DFT results

MoRu2Ni (No. 187), at 6 gigapascals by HSEsol -> D(E) averaged from about 0.2 eV below to about 0.2 eV above EF 0.877 states/eV per atom, mean Fermi speed 4.041 10⁵ m/s
RuPt (No. 123) by PBEsol -> D(E) averaged from about 0.2 eV below to about 0.2 eV above EF 1.339 states/eV per atom, mean Fermi speed 4.839 10⁵ m/s
V2CGe (No. 160) by BLYP -> D(E) averaged from about 0.2 eV below to about 0.2 eV above EF 0.742 states/eV per atom, mean Fermi speed 2.768 10⁵ m/s, energy difference ΔE with respect to the P63/mmc phase 38.81 meV/atom
TaAl2 (No. 129) by r²SCAN -> D(E) averaged from about 0.2 eV below to about 0.2 eV above EF 0.735 states/eV per atom, intraband plasma frequency ωp (isotropic average) 4.969 eV, basal-plane Drude plasma energy ħω_p 5.393 eV, intraband plasma frequency ωp (E ∥ c) 3.989 eV, ⟨ρλ⟩ (orientational average) 9.797 10⁻¹⁶ Ω m², (ρλ)_ab 8.283 10⁻¹⁶ Ω m²
ZrTiPt (P4/nmm) by HSE03 -> D(E) averaged from about 0.2 eV below to about 0.2 eV above EF 0.469 states/eV per atom
LaZn2Ga3 (P6/mmm) by HSE06 -> D(E) averaged from about 0.2 eV below to about 0.2 eV above EF 0.334 states/eV per atom
Sc2ZrN3 (No. 71), -1% [010] uniaxial strain by HSE06 -> D(E) averaged from about 0.2 eV below to about 0.2 eV above EF 0.157 states/eV per atom, strain energy per atom 1.664 meV/atom, uniaxial normal stress (compression negative) -4.714 GPa
CuZr2N (No. 160) by rSCAN -> D(E) averaged from about 0.2 eV below to about 0.2 eV above EF 0.433 states/eV per atom, mean Fermi speed 3.037 10⁵ m/s
Pd3In2S2 (No. 166) by HSE06 -> D(E) averaged from about 0.2 eV below to about 0.2 eV above EF 0.286 states/eV per atom
hexagonal dinickel phosphide by HISS -> D(E) averaged from about 0.2 eV below to about 0.2 eV above EF 0.335 states/eV per atom
Cd4SSe2Te (No. 160) by HSE06 -> D(E) averaged from about 0.2 eV below to about 0.2 eV above EF 0.106 states/eV per atom
Co2PtPdSi2 (No. 99), +1.5% [110] uniaxial strain by r²SCAN -> D(E) averaged from about 0.2 eV below to about 0.2 eV above EF 0.680 states/eV per atom, strain energy per atom 1.895 meV/atom, uniaxial normal stress (compression negative) 3.364 GPa
Fe2Al3 (No. 164), in the Fe2Ga3 lattice by optB88-vdW -> D(E) averaged from about 0.2 eV below to about 0.2 eV above EF 0.792 states/eV per atom, near-EF spin polarization -52.28 %, largest local magnetic moment (spin contribution) 1.787 μB
Ca2N2H (No. 15), in the Ba2N2H lattice by HSE06 (remark: doubtful: the k-mesh, or the interpolation on it, may be too coarse) -> D(E) averaged from about 0.2 eV below to about 0.2 eV above EF 0.183 states/eV per atom
1T-palladium diselenide, +1.5% shear deformation between [0001] and [1-100] by HSE06 -> D(E) averaged from about 0.2 eV below to about 0.2 eV above EF 0.293 states/eV per atom, mean Fermi speed 4.953 10⁵ m/s, strain energy per atom 0.134 meV/atom, shear stress τ 0.216 GPa
CaCuP (No. 194) by PBEsol -> D(E) averaged from about 0.2 eV below to about 0.2 eV above EF 0.166 states/eV per atom
Mg6CuGa (No. 139) by HSE06 -> D(E) averaged from about 0.2 eV below to about 0.2 eV above EF 0.306 states/eV per atom
Ti2Cr (No. 63), -2.4% [010] uniaxial strain by TPSS -> D(E) averaged from about 0.2 eV below to about 0.2 eV above EF 1.324 states/eV per atom
fluorite-type PtIn2, biaxially strained by +1.2% in the (111) plane by LDA -> D(E) averaged from about 0.2 eV below to about 0.2 eV above EF 0.371 states/eV per atom, mean Fermi speed 11.52 10⁵ m/s, strain energy per atom 2.371 meV/atom, average in-plane stress (tensile positive) 1.663 GPa
YAuZnAl2 (No. 107), in the YCuZnAl2 lattice by N12 -> D(E) averaged from about 0.2 eV below to about 0.2 eV above EF 0.390 states/eV per atom
BeAg2PbO4 (No. 82) by r²SCAN -> D(E) averaged from about 0.2 eV below to about 0.2 eV above EF 0.406 states/eV per atom
MgPt2Ga (No. 123) by PBEsol -> D(E) averaged from about 0.2 eV below to about 0.2 eV above EF 0.212 states/eV per atom, mean Fermi speed 11.04 10⁵ m/s, isotropic shear modulus μ (Hill approximation) 70.63 GPa, aggregate Young's modulus Y (VRH) 186.3 GPa, elastic constant C11 247.7 GPa, elastic constant C12 139.1 GPa
iron digermanide (No. 140), -1.6% [001] uniaxial strain by TM -> D(E) averaged from about 0.2 eV below to about 0.2 eV above EF 0.394 states/eV per atom, near-EF spin polarization -2.90 %, largest local magnetic moment (spin contribution) 1.452 μB [expt.: unstrained FeGe2 (I4/mcm): ordered moment 1.2 μB (for Fe)]
Zn3Al5 (Cmmm) by TM -> D(E) averaged from about 0.2 eV below to about 0.2 eV above EF 0.337 states/eV per atom